Co9AuSn2 intermetallic (space group #164) | HSE06 (remark: doubtful: the cells may be in different spin or electronic states, so their differences needn't come from the stated change) | volume: 14.3 Å³ per atom
strontium gallium arsenide (Sr3Ga2As4) (space group #15) | PBEsol | volume: 26.5 Å³ per atom
B6PBi3Sb2 (space group P3m1), +2.4% uniaxial strain along [1-100] | SevenNet-0 (machine-learned potential) | volume: 18.9 Å³ per atom
Ba2BiO6Sb (space group #148), -0.5% isotropic strain within the (0001) plane | PET-MAD-S 1.6 (machine-learned potential) | volume: 15.7 Å³ per atom; vs experiment: unstrained Ba2BiO6Sb (R-3): volume 15.66 Å³/atom (diffraction)